Calculated properties

crystal	symmetry	case	theory	remark	result	experiment
GePd5PtSi2	P1	Ge_Pd^0 center (site 5 of 5), 27-atom cell, from the pure elements	r²SCAN+rVV10	doubtful: it includes the strain energy of another functional's geometry	formation energy 2.25 eV	-
As2GaIn2Sb	P3m1	V_In^0 center (site 4 of 4), 36-atom cell	DFT (LDA)	doubtful	net spin moment of the cell 0.000 μB; largest spin moment on one atom 0.000 μB	-
Al2GaInSe3Te	Cm	-	PET-OMAD-S+D3(BJ) (machine-learned potential)	-	formation energy -0.46 eV/atom	-
wurtzite AsIn(10-10) surface	P6_3mc	11.1 Å film	DFT-PBEsol	-	theoretical band gap 0.58 eV	AsIn (wurtzite, P63mc): band gap 0.48 eV (nanostructure, 10 K, polarized photocurrent spectroscopy)
alpha-Al2O3	R-3c	-	BLYP	-	theoretical band gap 6.42 eV	band gap 8.8 eV (α, direct)
C2MoW(10-10) surface	P-3m1	5.1 Å film	DFT-PBEsol	-	work function 4.80 eV	-
Co4Ni8PdPt	P2/m	-	MACE-MPA-0 (machine-learned potential)	-	transverse speed of sound in a polycrystal 3.114 km/s; elastic Debye temperature 454.7 K	-
O4TiV(100) surface	P-42_1m	9.1 Å film	r²SCAN+rVV10	-	largest spin moment on one atom 1.165 μB	-
Al2CoO4	Fd-3m	Al_Co^0 center, 56-atom cell	DFT-PBE	doubtful: the moment doesn't fit the electron count, so bands are partly filled on this k-mesh	net spin moment of the cell 2.964 μB; largest spin moment on one atom 2.441 μB	-
BrY	P-3m1	2D sheet, 3 layers	rVV10	-	work function 4.75 eV	-
Cd2SSe	Pmn21	-	DFT (LDA)	-	theoretical band gap 0.59 eV	-
MoSi2-type PdTi2(100) surface	I4/mmm	4.6 Å film	MEAM (force field)	-	surface energy 2.82 J/m2	-
Bi3SbTe6	Cm	2D sheet, 2 layers	PBE+D3(BJ)	-	cleavage energy 0.45 J/m2	-
zinc-blende BiGa(110) surface	-	4.5 Å film	r²SCAN+rVV10	-	ionization energy 4.55 eV	-
NbSSe	P-3m1	2D sheet, 1 layer	DFT-PBEsol	doubtful	work function 6.01 eV	-
alpha-CdSO4	Pmn21	-	hybrid DFT (HSE06)	-	theoretical smallest direct gap 5.188 eV	-
MgO2(11-20) surface	R-3m	7.9 Å film	HSE06@PBE	-	ionization energy 5.91 eV	-
alpha-cristobalite O2Si(001) surface	-	8.8 Å film	HSE06@PBE	-	theoretical band gap 5.56 eV	bulk O2Si (phase not stated): band gap 9.0 eV (300 K)
CNNbTi(11-20) surface	R3m	9.3 Å film	DFT-PBE	-	work function 3.56 eV	-
α-W	-	-	DFT-PBEsol	-	volume 15.7 Å³/atom	volume 15.85 Å³/atom (diffraction)
TiNbSi4	Amm2	-	PET-MAD-S 1.6 (machine-learned potential)	-	bulk modulus 140 GPa	-
alpha-LiAlO2	R-3m	-	revPBE	-	theoretical band gap 6.00 eV	-
zinc-blende OZn(110) surface	-	6.4 Å film	DFT (r2SCAN)	-	electron affinity 4.38 eV	OZn (P63mc): electron affinity 4.35 eV (approximate)
S2W	P6_3/mmc	2D sheet, 4 layers	PBE0@PBE	-	theoretical band gap 2.18 eV	S2W (2H monolayer, P63/mmc): optical gap 1.95 eV (monolayer, film, 280 K, photoluminescence)
MgS4Sc2 thiospinel	-	-	DFT (r2SCAN)	-	mean electron effective mass 0.57 m_e	-
FTeY(100) surface	P4/nmm	10.1 Å film	DFT-PBE	-	electron affinity 3.40 eV	-
HfO8Sn3	P2/m	Hf_Sn^0 center (site 2 of 2), 24-atom cell	DFT-PBE	-	mean outward shift of the defect site's first shell of neighbours -0.002 Å; largest shift of a host atom 0.016 Å	-
B27 BFe(001) surface	-	8.0 Å film	DFT-PBE	-	density of states within about 0.2 eV of the Fermi level 0.641 states/eV per atom; spin polarisation near the Fermi level -32.85 %; largest spin moment on one atom 2.020 μB	-
Nb2C	P-3m1	(11-20) surface, 6.2 Å film	DFT-PBEsol	-	surface energy 3.36 J/m2	-
Cd7Te8Zn	P3m1	-	DFT-PBEsol	-	formation energy -0.38 eV/atom	-
B4Nb2ScV	Amm2	-	MACE-MPA-0 (machine-learned potential)	-	formation energy -0.68 eV/atom	-
β1-Ni3Si(111) surface	-	10.0 Å film	RPBE	-	density of states within about 0.2 eV of the Fermi level 0.940 states/eV per atom	-